First-principles data

Task: estimate the WC result for iron monotelluride (FeTe) (space group Cmcm).
Answer: electronic density of states near the Fermi level (within about 0.4 eV) 1.163 states/eV per atom and largest on-site spin moment 0.604 μ_B
Experiment gives FeTe (P4/nmm) an ordered moment of 2 μB (for Fe).

Q: What does PET-OMat-S (machine-learned potential) give for face-centered cubic hafnium?
A: The polycrystalline longitudinal sound velocity is 3.264 km/s, the transverse wave speed cT in a polycrystalline solid is 1.723 km/s and the elastic Debye temperature θD is 203.4 K.
When Hf (hcp, P63/mmc) is measured, the longitudinal speed of sound is 3671 m/s (293 K) and the transverse speed of sound is 2000 m/s. When Hf (phase not stated) is measured, the Debye temperature is 252 K (mostly from low-temperature calorimetry).

Q: What does PBE+D3(BJ) give for niobium diarsenide (NbAs2) (space group I4/mmm)?
A: The electronic density of states near the Fermi level (within about 0.2 eV) is 0.464 states/eV per atom and the avg. Fermi velocity vF is 8.116 10⁵ m/s.

Q: What does DFT-PBEsol give for Ag3 Bi1 (space group Pmm2)?
A: The V/N is 20.0 Å^3/atom.

Task: estimate the PET-OMat-S (machine-learned potential) result for Al1 Au1 Cu1 Li1 (space group F-43m).
Answer: V/N 14.1 Å^3/atom

Task: estimate the DFT (LDA) result for Cl1 Cs1 I1 Na1 (space group R3m).
Answer: orientationally averaged effective hole mass (harmonic average) 1.014 m_0

Q: What does vdW-DF-cx give for cubic perovskite cesium tin tribromide?
A: The V/N is 39.8 Å^3/atom.

Task: estimate the DFT (LDA) result for sodium germanate (Na2GeO3) (space group Cmc21).
Answer: calculated bandgap 2.94 eV

Task: estimate the DFT-r2SCAN result for A-type neodymia.
Answer: V/N 15.1 Å^3/atom
As measured, Nd2O3 (P321) has a volume of 15.35 Å³/atom (diffraction).

Q: What does DFT-PBE give for Ba2 Cu1 Se3 (space group P-6)?
A: The formation energy per atom is -1.06 eV per atom.

Task: estimate the DFT-r2SCAN result for Al2 Bi1 O6 Y1 (space group P-3m1).
Answer: calculated bandgap 2.34 eV

Q: What does DFT-r2SCAN give for H2 O1 Sn2 (space group C2/m) (remark: doubtful: it includes the strain energy of another functional's geometry)?
A: The formation energy per atom is -0.29 eV per atom.

Q: What does EAM (force field) give for Co3 Ni3 Pd1 (space group R3)?
A: The GH is 60.87 GPa, the Hill Young's modulus EH is 163.2 GPa, the C11 is 276.9 GPa, the C12 is 129.7 GPa, the C13 is 107.2 GPa and the C33 is 295.7 GPa.

Task: estimate the optB88-vdW result for Cl6 Cs1 Rb1 Sn1 (space group F-43m).
Answer: min. optical phonon freq. at Γ (imag. as negative) 41.92 cm^-1

Task: estimate the rSCAN result for GeSiC2 (space group P3m1).
Answer: V/N 11.1 Å^3/atom

Task: estimate the DFT-PBE result for As2 B3 Ga2 N3 (space group Cm) (2 GPa).
Answer: lattice parameter along the a axis 9.994 angstrom, cell length b 3.206 angstrom, length of lattice vector c 7.720 angstrom, ρ_calc 5.425 g/cc, avg. NN distance rNN 1.744 angstrom and shortest B–neighbor distance in the first coordination shell 1.510 angstrom

Q: What does DFT-r2SCAN give for S4 Sn1 V1 (space group Cmmm) (remark: doubtful: it includes the strain energy of another functional's geometry)?
A: The formation energy per atom is -0.58 eV per atom.

Task: estimate the DFT-PBE result for Hf1 Sr1 Zn2 (space group P4/mmm) (-1% uniaxial strain parallel to [001]).
Answer: ⟨ε⊥⟩ 0.376 %

Task: estimate the DFT-PBE result for AlInO3 (space group R-3c).
Answer: me* 0.27 m_0

Q: What does revTPSS give for C3 Ge1 Si3 Sn1 (space group P3m1) ([11-20] axis strained by +1.6%, remaining dimensions unchanged)?
A: The electronic density of states near the Fermi level (within about 0.2 eV) is 0.126 states/eV per atom.

Task: estimate the DFT-PBEsol result for Mg3 P1 Sb1 (space group P3m1) (2 GPa) (remark: without LO-TO splitting).
Answer: maximum zone-center phonon frequency (no LO-TO splitting) 314 cm^-1

Q: What does DFT-r2SCAN give for Fe2Co2PtAu3 (space group P4mm)?
A: The total magnetic moment per atom is 1.30 μB/atom.

Task: estimate the DFT-PBEsol result for ordered PdGe0.125Si0.875 (space group Cm) (at the lattice parameters of Ni8GeSi7).
Answer: avg. NN distance rNN 2.315 angstrom and average nearest-neighbor distance at the 10-coordinate Pd site 2.478 angstrom

Q: What does PBE+D3(BJ) give for Ag3 Cu1 In8 (space group C222)?
A: The formation energy per atom is -0.03 eV per atom.

Task: estimate the DFT-PBE result for TmNi4C4 (space group P42/n).
Answer: lattice parameter along the a axis 6.926 angstrom and length of lattice vector c 3.819 angstrom

Q: What does MS2 give for Al1 N3 Sc2 (space group Immm) (biaxially strained by +0.5% in the (001) plane) (remark: doubtful)?
A: The me* is 0.33 m_0.

Q: What does DFT (LDA) give for Ge4 Hf1 N8 Si1 (space group R3m) (remark: doubtful: it includes the strain energy of another functional's geometry)?
A: The formation energy per atom is -0.64 eV per atom.

Q: What does PET-OMAD-S+D3(BJ) (machine-learned potential) give for Al2 As2 In2 P1 Sb1 (space group Pm) (biaxially strained by +1% in the (100) plane)?
A: The V/N is 25.6 Å^3/atom.

Q: What does GFN1-xTB (tight binding) give for Al1 As4 Ga2 In1 (space group R3m) ([0001] axis strained by -3%, remaining dimensions unchanged)?
A: The E(ε) − E(0) is 6.987 meV per atom and the uniaxial tensile stress (negative in compression) is -3.216 GPa.

Q: What does DFT-PBE give for Bi4 Fe3 Y3 (space group Fdd2)?
A: The calculated Eg sampled on the k-grid (possibly larger than the full-zone gap, set to 0 when less than 0.1 eV) is 0.00 eV.

Q: What does HSE06@PBE give for ordered Sn0.5Si0.5O2 (space group F222)?
A: The calculated lowest direct band-gap energy E_dir is 4.247 eV.

Task: estimate the MACE-MPA-0 (machine-learned potential) result for Bi1 Li1 O6 Ti2 (space group P4/mmm).
Answer: V/N 11.8 Å^3/atom